formula & space group & system & functional & remark & result & observed \\
\hline
NbW$_{3}$S$_{7}$Se & P3m1, No. 156 & +1.6% strain along the [11-20] axis, no transverse cell relaxation & r2SCAN+D3(BJ) & - & calculated bandgap energy 0.00 eV & - \\
bcc iron & - & - & LDA & - & magnetic moment per atom 2.17 μ_B/atom & saturation moment per atom = 2.217 μB \\
Ta3Nb3C2N4 & Cm & +2% biaxial strain in the (001) plane & PBEsol & - & density of states within about 0.4 eV of the Fermi energy 0.339 states/eV per atom; strain-induced change in total energy 15.91 meV atom⁻¹; average in-plane stress (tensile positive) 11.73 GPa & - \\
Cu$_{4}$TiS$_{4}$ & I-42m, No. 121 & at p = 5 GPa & PBEsol & - & a-axis length 5.276 angstrom; lattice constant c 10.29 angstrom; mass per unit volume 4.991 g/cm^3; avg. NN distance r$_{NN}$ 2.239 angstrom; shortest S–X distance (X in the first shell) 2.222 angstrom; longest S–neighbour distance in the first coordination sphere 2.289 angstrom & - \\
chromium germanium telluride (CrGeTe$_{3}$) & - & sheet, cell parameters taken from CrSiTe$_{3}$ & HSE03 & - & magnetic moment per atom 0.60 μ_B/atom & - \\
Na$_{6}$CdI$_{8}$ & Fm-3m, No. 225 & - & PET-OMAD-S (machine-learned potential) & without LO-TO splitting & highest optical phonon frequency at Γ 169 1/cm & - \\
KScO2 & R-3m & +0.8% biaxial strain in the (0001) plane & MACE-MPA-0 (machine-learned potential) & - & strain-induced change in total energy 1.565 meV atom⁻¹; average in-plane stress (tensile positive) 2.186 GPa & - \\
cubic lead zirconate & - & - & PBEsol & - & electron effective mass m* 0.27 m_0 & - \\
K4SrSe2F2 & P4/mmm & - & PET-MAD-S 1.6+D3(BJ) (machine-learned potential) & - & elastic stiffness c11 41.11 GPa; elastic stiffness c12 19.43 GPa; elastic stiffness c13 0.12 GPa; elastic stiffness c33 15.02 GPa; elastic stiffness c44 -4.13 GPa & - \\
CrV$_{3}$O$_{6}$F$_{2}$ & Amm2, No. 38 & - & PBE+U & - & atomic volume 11.0 Å³ per atom & - \\
WMoSe4 & P-6m2 & - & GFN1-xTB (tight binding) & - & atomic volume 19.3 Å³ per atom & - \\
Fe$_{2}$Ni & Cmmm, No. 65 & - & PBE & - & mass per unit volume 8.211 g/cm^3; avg. NN distance r$_{NN}$ 2.494 angstrom; a-axis length 3.491 angstrom; length of lattice vector b 10.95 angstrom; lattice constant c 3.606 angstrom & - \\
gamma-germanium nitride & Fd-3m, No. 227 & - & PBE & - & atomic volume 10.3 Å³ per atom & - \\
La$_{4}$N$_{3}$F$_{3}$ & P2/m, No. 10 & ε$_{biax}$ = -4.5% in the (001) plane & PBE & - & harmonic mean of the directional hole effective masses 1.195 m_0; strain-induced change in total energy 24.49 meV atom⁻¹; average in-plane stress (tensile positive) -4.989 GPa & - \\
wurtzite aluminum phosphide & P6$_{3}$mc, No. 186 & - & PBE+D3(BJ) & - & electron effective mass m* 0.32 m_0 & - \\
Zr3NbC4 & R-3m & +1% biaxial strain in the (0001) plane & r2SCAN & - & atomic volume 12.8 Å³ per atom & - \\
SnZnO$_{2}$ & P3m1, No. 156 & - & PBEsol & - & atomic volume 14.8 Å³ per atom & - \\
SbAgSn$_{2}$Al$_{2}$ & P-6m2, No. 187 & at p = 6 GPa & PBE & - & a-axis length 4.851 angstrom; lattice constant c 6.223 angstrom; mass per unit volume 6.823 g/cm^3; avg. NN distance r$_{NN}$ 2.846 angstrom; shortest Sb–X distance (X in the first shell) 2.800 angstrom; longest Sb–neighbour distance in the first coordination sphere 3.247 angstrom & - \\
Cd$_{7}$Al & P4/mmm, No. 123 & - & PET-OMat-S (machine-learned potential) & - & atomic volume 22.1 Å³ per atom & - \\
ordered Ge$_{0.75}$Sn$_{0.25}$O$_{2}$ & C2/m, No. 12 & - & r2SCAN & - & mass per unit volume 6.425 g/cm^3; avg. NN distance r$_{NN}$ 1.903 angstrom; a-axis length 8.956 angstrom; length of lattice vector b 5.940 angstrom; lattice constant c 4.514 angstrom; lattice angle β of the conventional cell 90.81 deg & - \\
tungsten trioxide (WO$_{3}$) & Cmcm, No. 63 & - & SevenNet-0+D3(BJ) (machine-learned potential) & - & atomic volume 16.2 Å³ per atom & WO3 (P21/c): volume = 13.24 Å³/atom (diffraction) \\
beta-tin silicon & - & - & r2SCAN & - & atomic volume 15.3 Å³ per atom & Si (Fd-3m): volume = 20.02 Å³/atom (298 K, diffraction) \\
ordered Pd$_{2}$Ge$_{0.75}$Si$_{0.25}$ & Pmm2, No. 25 & - & WC & - & density of states within about 0.4 eV of the Fermi energy 0.453 states/eV per atom & - \\
GaB$_{4}$P$_{5}$ & Cm, No. 8 & ε$_{biax}$ = +1.2% in the (001) plane & GFN1-xTB (tight binding) & - & atomic volume 14.1 Å³ per atom & - \\
YGaAl$_{2}$N$_{4}$ & C2/m, No. 12 & - & PBEsol & - & mass per unit volume 5.489 g/cm^3; avg. NN distance r$_{NN}$ 2.054 angstrom; a-axis length 10.18 angstrom; length of lattice vector b 3.062 angstrom; lattice constant c 5.294 angstrom; lattice angle β of the conventional cell 99.86 deg & - \\
TlAuS$_{2}$ & P6$_{3}$/mmc, No. 194 & - & PBEsol & - & atomic volume 20.5 Å³ per atom & - \\
ordered AlP$_{0.5}$Sb$_{0.5}$ & R3m, No. 160 & ε$_{biax}$ = +1.6% in the (0001) plane & PBE & - & lowest zone-centre optic mode frequency (negative when imaginary) 78.46 1/cm & - \\
zinc arsenide (Zn$_{3}$As$_{2}$) & Ia-3, No. 206 & ε$_{biax}$ = -2% in the (001) plane & PBE & - & strain-induced change in total energy 4.500 meV atom⁻¹; average in-plane stress (tensile positive) -1.564 GPa & - \\
rock-salt titanium carbide & Fm-3m, No. 225 & uniaxial strain ∥ [001]: +2% & PBE & - & density of states within about 0.2 eV of the Fermi energy 0.153 states/eV per atom; mean carrier speed at the Fermi energy 5.604 10⁵ m/s; strain-induced change in total energy 5.298 meV atom⁻¹; longitudinal stress in uniaxial tension (+) or compression (−) 8.289 GPa & - \\
LaThRu$_{6}$B$_{4}$ & P6/mmm, No. 191 & ε$_{biax}$ = -3% in the (10-10) plane & PBEsol & - & atomic volume 12.8 Å³ per atom & - \\
ordered Ta$_{0.4}$Nb$_{0.6}$N & P-6m2, No. 187 & ε$_{biax}$ = -1.2% in the (0001) plane & PBE & - & calculated bandgap energy 0.00 eV & - \\
CdZn3S2Se2 & P3m1 & -3.6% biaxial strain in the (0001) plane, other dimensions held & WC & - & electron effective mass m* 0.12 m_0 & - \\